Calculated properties

With DFT-PBEsol, we obtain for BaSrAuBi (space group No. 216) a reciprocal of the direction-averaged inverse hole effective mass of 0.238 m_e, a G_VRH of 18.22 GPa, a VRH Young's modulus of 47.07 GPa, an elastic stiffness c11 of 71.04 GPa and an elastic stiffness c12 of 21.06 GPa.
Calculations on Hg4MgSe2Te3 (space group No. 44) with PET-OMat-S (machine-learned potential) yield a ΔEf of -0.34 eV/atom.
With DFT-PBEsol, we obtain for Y2ZrZn (space group No. 99) a direction-averaged ρλ of 12.94 10⁻¹⁶ Ω m², a bulk resistivity × MFP, basal plane of 11.41 10⁻¹⁶ Ω m², an out-of-plane (c-axis) ρλ product of 17.66 10⁻¹⁶ Ω m², a Poisson's ratio νH in the Hill approximation of 0.281, a longitudinal wave speed cL in a polycrystal of 4.154 km s⁻¹ and a transverse acoustic velocity vT in polycrystalline form of 2.293 km s⁻¹.
With DFT-PBEsol, we obtain for wurtzite InSb ([0001], [1-100] shear strain component = +4.5%) (remark: without LO-TO splitting) a top zone-centre optical mode of 175 cm-1. As measured, unstrained InSb (zincblende, F-43m) has a highest zone-centre phonon of 179.6 cm⁻¹ (300 K, polarized micro-Raman).
With DFT (r2SCAN), we obtain for CaRh2GaGe (space group I4mm) a ΔEf of -0.83 eV/atom.
Calculations on LaCr2Si2C (space group P4/mmm) with rMS-RPBEl yield a DOS near EF (about ±0.2 eV) of 0.552 states/eV per atom.
Calculations on ZrPd3 (space group No. 221) with optB86b-vdW yield a DOS near EF (about ±0.2 eV) of 0.421 states/eV per atom and a mean magnitude of the group velocity on the Fermi surface of 2.510 10⁵ m/s.
With mBJ, we obtain for Mg2Cd2HgSeTe4 (space group Cm) (-2% biaxial strain in the (010) plane) a theoretical bandgap energy of 1.61 eV.
With LDA (VWN), we obtain for Ge2Y2S5 (space group No. 164) a theoretical bandgap energy of 0.84 eV.
Calculations on Ag2In2SeS3 (space group No. 5) ((001) plane strained biaxially by +1%) with hybrid DFT (HSE06) yield a lowest optical phonon frequency at Γ (imaginary shown as negative) of 36.54 cm-1.
With DFT-PBEsol, we obtain for BaLaZn2Sn2 (space group No. 164) a DOS near EF (about ±0.2 eV) of 0.509 states/eV per atom, a G_VRH of 32.41 GPa, a VRH Young's modulus of 80.21 GPa, an elastic stiffness c11 of 112.4 GPa, an elastic stiffness c12 of 24.37 GPa and an elastic stiffness c13 of 34.42 GPa.
With PET-OMat-S (machine-learned potential), we obtain for In2Al2PSb3 (space group No. 25) a bulk modulus K of 47 GPa.
With r2SCAN+SOC, we obtain for Rb2PdF5 (space group No. 123) a DOS near EF (about ±0.2 eV) of 0.068 states/eV per atom.
With vdW-DF3-opt1, we obtain for Sr2CdI6 (space group C2/m) a ΔEf of -1.66 eV/atom.
With SG4, we obtain for Ti2Pd3 (space group No. 12) a ΔEf of -0.59 eV/atom.
With PET-MAD-S 1.6+D3(BJ) (machine-learned potential), we obtain for wurtzite-stannite Cu2ZnSnSe4 an atomic volume of 22.8 Å³ per atom. When Cu2ZnSnSe4 (I-42m) is measured, the volume is 22.93 Å³/atom (diffraction).
Calculations on KC2N2Br (space group No. 12) with DFT-PBEsol yield a ΔEf of 0.10 eV/atom.
Calculations on MgHfRuAu (space group No. 216) with DFT-PBEsol yield a DOS near EF (about ±0.2 eV) of 0.557 states/eV per atom, a mean magnitude of the group velocity on the Fermi surface of 5.390 10⁵ m/s, an elastic stiffness c11 of 145.4 GPa, an elastic stiffness c12 of 160.2 GPa, an elastic stiffness c44 of 70.23 GPa and a direction-averaged Drude plasma frequency of 5.355 eV.
With vdW-DF-cx, we obtain for PtS2Cl2 (space group No. 12) (uniaxial strain ε = +0.8% along [010]) an energy relative to the unstrained structure of 0.420 meV per atom and a tension-positive uniaxial stress of 0.820 GPa.
With DFT (r2SCAN), we obtain for La2O2Te (space group I4/mmm) an a-axis lattice constant of 4.128 Å, a cell parameter along the c axis of 13.15 Å, a density of 6.486 g/cm³ and a mean nearest-neighbour (NN) spacing of 2.626 Å. In experiments on it, a = 4.12, c = 13.1 Å (tetragonal).
With PET-OMat-S (machine-learned potential), we obtain for Sn2Ge7Si3 (space group No. 156) (remark: without LO-TO splitting) a top zone-centre optical mode of 428 cm-1.
With hybrid DFT (HSE06), we obtain for Ga2AlN2As (space group No. 44) (remark: doubtful: it includes the strain energy of another functional's geometry) a ΔEf of -0.46 eV/atom.
Calculations on SrGe2Br6 (space group No. 12) with r2SCAN+rVV10 yield a density of 4.145 g/cm³, a mean nearest-neighbour (NN) spacing of 2.823 Å, an a-axis lattice constant of 17.20 Å, a lattice parameter b of 4.174 Å, a cell parameter along the c axis of 8.030 Å and a β angle of the conventional unit cell of 98.24 degrees.
With SevenNet-l3i5 (machine-learned potential), we obtain for Cs2ZnCl5 (space group No. 123) a G_VRH of 3.93 GPa, a VRH Young's modulus of 10.37 GPa, an elastic stiffness c11 of 14.93 GPa, an elastic stiffness c12 of 3.18 GPa, an elastic stiffness c13 of 8.84 GPa and an elastic stiffness c33 of 18.97 GPa.